DFT results

| Formula | Space group | experiment | Method | Result |
|---|---|---|---|---|
| beta-Ga2O3 | - | a = 12.214, b = 3.037, c = 5.798 Å (beta (monoclinic), on the paper's own axes) | PBE+D3 | lattice parameter along the a axis 12.353 angstrom; unit-cell parameter b 3.067 angstrom; c-axis length 5.848 angstrom; β 103.69 deg |
| AuCu3-type TmPt3 | - | a = 4.042 Å (ordered Cu3Au type) | r²SCAN+D3 | lattice parameter along the a axis 4.035 angstrom |
| pyrite-type RuSe2 | - | a = 5.921 Å (pyrite) | HSE06 | lattice parameter along the a axis 5.931 angstrom |
| Si2ON2 | Cmc21 | a = 8.872, b = 5.492, c = 4.849 Å (diffraction, on the paper's own axes) | PBE | lattice parameter along the a axis 8.962 angstrom; unit-cell parameter b 5.549 angstrom; c-axis length 4.896 angstrom |
| Magnéli phase V4O7 | - | a = 5.504 Å (four-circle X-ray diffraction, on the paper's own axes) | r²SCAN | lattice parameter along the a axis 5.543 angstrom; unit-cell parameter b 6.769 angstrom; c-axis length 6.972 angstrom; unit-cell parameter α 64.39 deg; β 70.29 deg; γ 75.18 deg |
| half-Heusler ErPdBi | - | a = 6.595 Å (300 K, powder X-ray diffraction) | revPBE+D3 | lattice parameter along the a axis 6.572 angstrom |
| scheelite-type CaMoO4 | - | a = 5.224, c = 11.427 Å (tetragonal scheelite, synchrotron powder XRD) | LDA | lattice parameter along the a axis 5.134 angstrom; c-axis length 11.066 angstrom |
| tetragonal Ba3InS4Cl | I4/mcm, #140 | a = 8.361, c = 14.381 Å (296 K, diffraction) | vdW-DF3-opt2 | lattice parameter along the a axis 8.299 angstrom; c-axis length 14.408 angstrom |
| monoclinic HfO2 | P21/c, #14 | a = 5.116, b = 5.172, c = 5.295 Å (on the paper's own axes) | r²SCAN+D3 | lattice parameter along the a axis 5.097 angstrom; unit-cell parameter b 5.180 angstrom; c-axis length 5.270 angstrom; β 99.36 deg |
| Cs3Cu2I5 | Pnma | a = 10.174, b = 11.653, c = 14.362 Å (diffraction, on the paper's own axes) | B3LYP | lattice parameter along the a axis 10.753 angstrom; unit-cell parameter b 12.004 angstrom; c-axis length 15.304 angstrom |
| orthorhombic CsYZnSe3 | Cmcm, #63 | a = 4.141, b = 15.815, c = 10.928 Å (153 K, diffraction, on the paper's own axes) | vdW-DF3-opt2 | lattice parameter along the a axis 4.129 angstrom; unit-cell parameter b 15.726 angstrom; c-axis length 10.873 angstrom |
| tetragonal HfGeO4 | I41/a, #88 | a = 4.849 Å (scheelite, X-ray diffraction) | optB88-vdW | lattice parameter along the a axis 4.887 angstrom; c-axis length 10.576 angstrom |
| L12 YPd3 | - | a = 4.076 Å (ordered Cu3Au type) | r²SCAN0 | lattice parameter along the a axis 4.080 angstrom |
| Rb2CuVS4 | Fddd | a = 5.448, b = 13.31, c = 23.431 Å (293 K, diffraction, on the paper's own axes) | r²SCAN | lattice parameter along the a axis 5.422 angstrom; unit-cell parameter b 13.441 angstrom; c-axis length 23.616 angstrom |
| chalcopyrite AgAlTe2 | - | a = 6.309, c = 11.85 Å (chalcopyrite, 298 K) | PBEsol | lattice parameter along the a axis 6.290 angstrom; c-axis length 12.104 angstrom |
| hexagonal Ce2O3 | - | a = 3.88, c = 6.06 Å (D5_2 type, trigonal) | AM05 | lattice parameter along the a axis 3.792 angstrom; c-axis length 5.965 angstrom |